Computed values

At the HSE06 level, trigonal BaIrGeO$_{6}$ [No. 149] (remark: not the ground state; doubtful) shows a computed band gap of 1.06 eV.
According to N12-SX, cubic SiC$_{2}$As$_{4}$ [No. 224] has a computed band gap of 0.00 eV.
According to HSE06, rhombohedral Ag$_{2}$HfWO$_{6}$ [No. 148] has a computed band gap of 3.10 eV.
According to DD-RSH-CAM, orthorhombic MgZn$_{3}$F$_{8}$ [No. 71] has a computed band gap of 11.28 eV.
According to HSE03, In4PAsSb2 [Pmm2] (+0.5% biaxial strain in the (001) plane) has a computed band gap of 0.18 eV.
At the PBEsol level, triclinic La$_{4}$Lu$_{3}$ScO$_{12}$ [No. 2] shows a computed band gap of 3.86 eV.
According to HSE06, monoclinic RbKPb$_{2}$S$_{3}$ [No. 8] has a computed band gap of 1.91 eV.
According to PBEsol, tetragonal ScMn$_{2}$Si$_{2}$ [No. 139] (constrained to the ErMn$_{2}$Si$_{2}$ lattice) has a computed band gap of 0.00 eV.
According to vdW-DF-cx, hexagonal Cd$_{5}$Ag [No. 187] (constrained to the Au$_{5}$Ag lattice) has a computed band gap of 0.00 eV.
According to B1WC, orthorhombic ZrMo$_{2}$O$_{8}$ (zirconium(IV) molybdate) [No. 31] ((001) biaxial strain, ε = -1.6%) has a computed band gap of 4.55 eV.
According to PBEsol+DMFT, 2H-niobium disulphide (+1% [11$\bar{2}$0] uniaxial strain) has a computed band gap of 0.00 eV. In experiments on unstrained NbS2 (P63/mmc), the band gap is 0 eV (a metal, no gap).
According to revTPSS, tetragonal CaRu$_{2}$SiP [No. 107] has a computed band gap of 0.00 eV.
At the HSE06+D3(BJ) level, monoclinic HfZrS$_{4}$ [No. 12] (-4.5% [010] uniaxial strain, lateral dimensions fixed) shows a computed band gap of 1.17 eV.
At the r²SCAN+D3(BJ) level, monoclinic YSc$_{2}$In$_{2}$N$_{5}$ [No. 8] ((001) in-plane biaxial strain of +4.5%, no out-of-plane cell relaxation) shows a computed band gap of 1.61 eV.
At the HSE06 level, tetragonal NaAlSiSe$_{4}$ [No. 82] shows a computed band gap of 3.80 eV.
According to HSE06, monoclinic MnZnCl$_{2}$ [No. 12] (constrained to the MnHgCl$_{2}$ lattice) (remark: doubtful: it relaxed to a cell whose proportions differ from the given one's by over 8%) has a computed band gap of 1.79 eV.
At the HSE06+D3(BJ) level, As3P [P-3m1] shows a computed band gap of 0.00 eV.
According to r2SCAN, tetragonal SnGeO$_{4}$ [No. 119] ((001) biaxial strain, ε = -1.6%) has a computed band gap of 2.07 eV.
At the LDA level, tetragonal Cu$_{2}$InAlS$_{4}$ [No. 121] (-4.5% [001] uniaxial strain, lateral dimensions fixed) shows a computed band gap of 0.50 eV.
According to HSE06, monoclinic Cd$_{3}$Zn$_{2}$Se$_{3}$STe [No. 8] has a computed band gap of 1.31 eV.
According to r²SCAN0, hexagonal RbGaGe [No. 194] has a computed band gap of 1.42 eV.
At the LDA level, tetragonal LiKSO$_{4}$ [No. 82] shows a computed band gap of 5.22 eV.
At the PBEsol+DMFT level, tetragonal Sr$_{2}$PtCoSi$_{2}$ [No. 115] shows a computed band gap of 0.00 eV.
According to HSE06, monoclinic MgZn$_{3}$O$_{4}$ [No. 6] has a computed band gap of 3.04 eV. Experimentally, MgZn3O4 (alloy, P63mc) has a band gap of 3.83 eV (film, optical absorption).
According to vdW-DF-cx, orthorhombic CaLaNi$_{2}$Si$_{4}$ [No. 38] (P = 2 GPa) has a computed band gap of 0.00 eV.
At the DD-RSH-CAM level, cubic Cd$_{6}$HfO$_{8}$ [No. 225] shows a computed band gap of 2.48 eV.
According to HSE06, tetragonal AlTaGe [No. 129] (constrained to the MgTaGe lattice) has a computed band gap of 0.00 eV.
At the PBEsol level, B5P2AsBi2 [C2] shows a computed band gap of 0.80 eV.
At the LDA level, rhombohedral LaLuP$_{2}$ [No. 166] shows a computed band gap of 0.00 eV.
According to r²SCAN+D4, NaLi4NBr2 [R-3m] has a computed band gap of 2.06 eV.
At the LDA level, monoclinic LuAlO$_{3}$ (lutetium orthoaluminate) [No. 11] shows a computed band gap of 4.11 eV.
According to HSE06, Bi2WO6 [Aea2] (-2.25% uniaxial strain along [010]) has a computed band gap of 3.28 eV.